Calculated properties

r2SCAN+rVV10 gives the (010) surface of TiSi (Cmmm) (16.8 Å film) a workfunction of 3.63 eV.
rev-vdW-DF2 gives Sb substituting for Te (site 1 of 3) in Mo2SeTe3 (Pmm2) (1 in 12) (remark: doubtful) a lattice constant b of 13.81 Å.
HSE06@PBE predicts that Sr2MgB2S6 (#12) has a theoretical smallest valence-to-conduction band gap at the same k-point of 2.736 eV.
PBE predicts that a slab cut parallel to the (10-10) plane of zirconium(III) nitride (thickness t ≈ 8 Å) has a workfunction of 3.42 eV.
PBEsol gives SrZn2AsSb (P3m1) a N(E) within ~0.2 eV of E_F of 0.039 states/eV per atom.
PBEsol gives In at the Cu position in Cu2Al3 (#164) (1-in-12 replacement) a N(E) within ~0.4 eV of E_F of 0.306 states/eV per atom.
r2SCAN gives the (111) surface of antifluorite Mg2Ge (Fm-3m) (3.7 Å film) a CBM depth below vacuum of 2.54 eV.
PBE predicts that Cd2TeSe (#115) has an isotropic shear modulus μ (Hill approximation) of 13.81 GPa, a polycrystalline Young's modulus (Hill) of 37.13 GPa, an energy relative to the composition-weighted average of CdTe and CdSe in their F-43m forms of 13.38 meV atom⁻¹, an isotropic Poisson ratio (VRH) of 0.344, a polycrystalline P-wave velocity of 3.271 km/s and a transverse sound velocity v_t of the polycrystalline aggregate of 1.594 km/s.
rVV10 gives a freestanding sheet of BiScSe2Te (#160) (1L nanosheet) (remark: doubtful) a CBM depth below vacuum of 5.00 eV.
r2SCAN gives a (010)-oriented surface of SnGeSeTe (#160) (8.4 Å thick film) an ionization potential of 4.76 eV.
In the lab, GeSe (orthorhombic (GeS-type, Pnma)) shows an ionisation energy of 5.47 eV (photoemission). r2SCAN+rVV10 gives a freestanding sheet of α-germanium(II) selenide (3L) an ionization potential of 4.70 eV.
r2SCAN+rVV10 gives a freestanding sheet of MoCrO5S (#6) (1L nanosheet) (remark: doubtful) a CBM depth below vacuum of 6.43 eV.
r2SCAN+D3(BJ) gives a freestanding sheet of α-platinic oxide (#164) (4L) an electron effective mass of 0.91 m_0.
r2SCAN gives a (100)-oriented surface of LaSi2NbO8 (#119) (6.9 Å thick film) an ionization potential of 7.49 eV.
PET-OMAD-S (machine-learned potential) predicts that Ge2HfSi3N8 (Pm) has a ΔH_f of -0.86 eV per atom.
HSE06 gives Mg2CdZn3O6 (#156) a theoretical largest E_g near the Fermi energy of 2.998 eV and a theoretical gap between the highest occupied and lowest unoccupied levels of 2.998 eV.